{"formula": "CdSnO2", "sg": "P4/nmm, no. 129", "case": "at 1.5 GPa", "xc": "r2SCAN meta-GGA", "V/N [A^3/atom]": 19.4}
{"formula": "Pb2SnTiO6", "sg": "Amm2", "case": "-0.5% biaxial strain in the (001) plane", "xc": "PET-OMAD-S (machine-learned potential)", "V/N [A^3/atom]": 13.0}
{"formula": "EuGe2-type CaSi2", "sg": "P-3m1", "experiment": "volume 22.25 Å³/atom (diffraction)", "xc": "MACE-MPA-0 (machine-learned potential)", "V/N [A^3/atom]": 21.2}
{"formula": "InGa3N4", "sg": "Cm", "xc": "GFN1-xTB (tight binding)", "V/N [A^3/atom]": 13.9}
{"formula": "Li8S3O", "sg": "Pm-3m, no. 221", "xc": "PBEsol+D3(BJ)", "V/N [A^3/atom]": 12.8}
{"formula": "Pb2TiSiO6", "sg": "P4/mmm, no. 123", "xc": "DFT (PBE)", "V/N [A^3/atom]": 11.5}
{"formula": "NbReS4", "sg": "P-6m2", "xc": "rev-vdW-DF2", "V/N [A^3/atom]": 18.4}
{"formula": "MgAl", "sg": "R-3m, no. 166", "xc": "DFT (PBE)", "V/N [A^3/atom]": 19.5}
{"formula": "ZrTi3N4", "sg": "Pm-3m", "case": "+2% uniaxial strain along [001]", "xc": "RPBE", "V/N [A^3/atom]": 10.7}
{"formula": "Sn3PtS6Se2", "sg": "Cm", "case": "at 3 GPa", "xc": "PET-MAD-S 1.6+D3(BJ) (machine-learned potential)", "V/N [A^3/atom]": 21.0}
{"formula": "SnGe9Si2", "sg": "P3m1, no. 156", "xc": "CHGNet 0.3.0 (machine-learned potential)", "V/N [A^3/atom]": 24.1}
{"formula": "Ru7Fe5B3", "sg": "P2/m, no. 10", "xc": "DFT (PBE)", "V/N [A^3/atom]": 11.8}
{"formula": "Li2O", "sg": "Fm-3m, no. 225", "experiment": "volume 8.22 Å³/atom (diffraction)", "xc": "PET-MAD-S 1.6 (machine-learned potential)", "V/N [A^3/atom]": 8.0}
{"formula": "Nb2C", "sg": "P-3m1, no. 164", "case": "+0.5% biaxial strain in the (0001) plane", "xc": "r2SCAN meta-GGA", "V/N [A^3/atom]": 14.2}
{"formula": "LaY2N3", "sg": "P-3m1, no. 164", "xc": "DFT (PBEsol)", "V/N [A^3/atom]": 15.5}
{"formula": "In2GaSb3", "sg": "I-4m2, no. 119", "xc": "DFT-LDA", "V/N [A^3/atom]": 31.7}
{"formula": "TiPdPt2Si3Ge", "sg": "Pm, no. 6", "xc": "DFT (PBEsol)", "V/N [A^3/atom]": 15.4}
{"formula": "PtRuGeSi", "sg": "Pm, no. 6", "xc": "DFT (PBE)", "V/N [A^3/atom]": 15.3}
{"formula": "ZnSiO3", "sg": "C2/m, no. 12", "case": "-0.75% uniaxial strain along [010]", "experiment": "unstrained ZnSiO3 (C2/c): volume 11.05 Å³/atom (diffraction)", "xc": "PET-OMat-S (machine-learned potential)", "V/N [A^3/atom]": 9.8}
{"formula": "HfZrTiO6", "sg": "P3m1, no. 156", "xc": "DFT (PBEsol)", "V/N [A^3/atom]": 10.2}
{"formula": "Zn3S2Se", "sg": "P3m1, no. 156", "case": "+4.5% biaxial strain in the (0001) plane", "xc": "r2SCAN meta-GGA", "V/N [A^3/atom]": 21.9}
{"formula": "Mg3CdZn2O6", "sg": "Cm, no. 8", "case": "+2.4% biaxial strain in the (001) plane", "xc": "MACE-MPA-0 (machine-learned potential)", "V/N [A^3/atom]": 13.2}
{"formula": "ScPb2BiO6", "sg": "Amm2, no. 38", "xc": "SevenNet-l3i5 (machine-learned potential)", "V/N [A^3/atom]": 15.4}
{"formula": "ZnSnN2", "sg": "R3m", "xc": "DFT (PBE)", "V/N [A^3/atom]": 14.1}
{"formula": "Ta2Ru2CN3", "sg": "P3m1, no. 156", "xc": "MACE-MPA-0 (machine-learned potential)", "V/N [A^3/atom]": 11.4}
{"formula": "HfTaSiGe", "sg": "Pmm2, no. 25", "xc": "PET-OMAD-S (machine-learned potential)", "remark": "doubtful: it relaxed to a cell whose proportions differ from the given one's by over 8%", "V/N [A^3/atom]": 17.0}
{"formula": "ordered In0.5Ga0.5Bi", "sg": "R3m, no. 160", "case": "-1.6% biaxial strain in the (0001) plane", "xc": "DFT-LDA", "V/N [A^3/atom]": 33.1}
{"formula": "GdTiFe11", "sg": "Imm2, no. 44", "xc": "PBE+U", "V/N [A^3/atom]": 13.1}
{"formula": "NbMoS4", "sg": "P-6m2, no. 187", "xc": "PBE+D3(BJ)", "V/N [A^3/atom]": 17.9}
{"formula": "Cs2LaTa2O8", "sg": "P4/mmm, no. 123", "case": "-0.8% uniaxial strain along [100]", "xc": "MACE-MPA-0 (machine-learned potential)", "V/N [A^3/atom]": 17.9}
{"formula": "β-Sb2O3", "case": "+1.5% biaxial strain in the (001) plane", "experiment": "unstrained Sb2O3 (Pccn): volume 16.50 Å³/atom (diffraction)", "xc": "DFT (PBEsol)", "V/N [A^3/atom]": 16.6}
{"formula": "YInN2", "sg": "R-3m", "xc": "DFT (PBE)", "V/N [A^3/atom]": 13.9}